ordered Mo0.5W0.5S2 (C2/m), freestanding sheet, 2 ML
functional: AM05
ionization energy: 5.37 eV

C (R-3m), freestanding sheet, 2 ML
functional: rev-vdW-DF2
cleavage energy: 0.39 J/m²

CoNiCu (P3m1), (11-20) surface, 6.2 Å film
functional: DFT (PBEsol)
mean distance to the nearest neighbour: 2.369 Å
distance between the film's outermost nuclei: 4.919 Å
shortest distance between two atoms: 2.300 Å

ordered Hf0.5Ti0.5O2 (P21212), niobium substituting for titanium (Nb_{Ti}), 1-in-4 replacement
functional: DFT (r2SCAN)
lattice constant a: 4.732 Å
lattice constant b: 5.115 Å
lattice constant c: 5.653 Å
mean distance from the doped site to its 6 nearest neighbours: 2.014 Å
change in volume per atom: 1.899 %

4H-SnS2 (P63mc), freestanding sheet, 3 ML
functional: PBEsol+D3(BJ)
ionization energy: 6.66 eV
observed: SnS2 (P-3m1): ionisation energy 6.54 eV

In3PAs2 (I-4m2), (100) surface, 8.5 Å film
functional: hybrid DFT (HSE06)
computed smallest direct gap: 1.617 eV
observed: bulk In3PAs2 (alloy, F-43m): band gap 0.7 eV (0 K, transmission edge and photoluminescence)

rock salt TiC (Fm-3m), boron substituting for carbon (B_{C}), 1-in-16 replacement
functional: DFT (PBEsol)
lattice constant a: 4.310 Å
mean distance from the doped site to its 6 nearest neighbours: 2.196 Å
change in volume per atom: 0.707 %

Ti2TaW3 (P3m1)
functional: DFT (PBEsol)
bulk modulus: 225 GPa

CaPbMo2O8 (I-4), neutral antisite calcium on the molybdenum sublattice (Ca_{Mo}) (site 2 of 2), relative to the pure elements, supercell of 24 atoms
functional: DFT (PBEsol)
formation energy: 4.47 eV

rock salt RbH, neutral rubidium vacancy (V_{Rb}), supercell of 32 atoms
functional: DFT (PBEsol)
net spin moment of the cell: 0.956 μB
largest spin moment on one atom: 0.025 μB

Mg3CdZn2O6 (P1), neutral O vacancy (site 6 of 6), 24-atom cell
functional: HSE06@PBE
computed widest gap near the Fermi level: 2.659 eV
computed gap between filled and empty levels: 2.659 eV

WCo (P-6m2), (11-20) facet, t_film = 8.1 Å
functional: DFT (PBE)
magnetic moment: 0.37 μB per atom

PdNiGe2 (P21/m), (010) facet, t_film = 5.2 Å
functional: DFT (PBEsol)
mean distance to the nearest neighbour: 2.341 Å
distance between the film's outermost nuclei: 3.430 Å
shortest distance between two atoms: 2.279 Å

GePb3C3Sn (Pmm2)
functional: DFT (r2SCAN)
density of states within about 0.4 eV of the Fermi level: 0.154 states/eV per atom

Nb4CoSi (P4/mcc), (101) surface, 3.9 Å film
functional: DFT (PBEsol)
work function: 4.24 eV

FeI2 (P-3m1)
functional: DFT (r2SCAN)
remark: not the ground state
density of states within about 0.2 eV of the Fermi level: 0.891 states/eV per atom
mean Fermi velocity: 1.401 10⁵ m/s
spin polarisation near the Fermi level: -100 %
largest spin moment on one atom: 3.505 μB
observed: ordered moment 3.7 μB (CdI2 type, for Fe)

Pt2Li3AgH4 (C2)
functional: DFT (PBEsol)
density of states within about 0.4 eV of the Fermi level: 0.122 states/eV per atom

Zr3Cd (Pm-3m), (111) facet, t_film = 5.1 Å
functional: PET-OMat-S (machine-learned potential)
surface energy: 1.38 J/m²

TiTaN (Cmmm), (100) facet, t_film = 14.0 Å
functional: DFT (PBE)
density of states within about 0.2 eV of the Fermi level: 0.710 states/eV per atom

Fe2Si (P-3m1), (10-10) facet, t_film = 13.5 Å
functional: MACE-MPA-0 (machine-learned potential)
surface energy: 2.27 J/m²

WC-type NbN, (11-20) facet, t_film = 8.9 Å
functional: DFT (LDA)
remark: doubtful: it includes the strain energy of another functional's geometry
surface energy: 3.35 J/m²

InSbTe3 (R3m), sheet, 3 layers
functional: PBE+D3(BJ)
mean distance to the nearest neighbour: 2.980 Å
height between the outermost atoms: 26.74 Å
mean spacing of the layers: 9.818 Å

TiCoNi2Al2 (Amm2), (010) facet, t_film = 6.1 Å
functional: DFT (r2SCAN)
remark: doubtful: the cell's symmetry or starting geometry may have kept it from a lower structure
work function: 4.57 eV

gray Se, substitutional antimony impurity (Sb_{Se}), 1-in-27 replacement
functional: rev-vdW-DF2
remark: doubtful: it includes the strain energy of another functional's geometry
substitution energy: -0.01 eV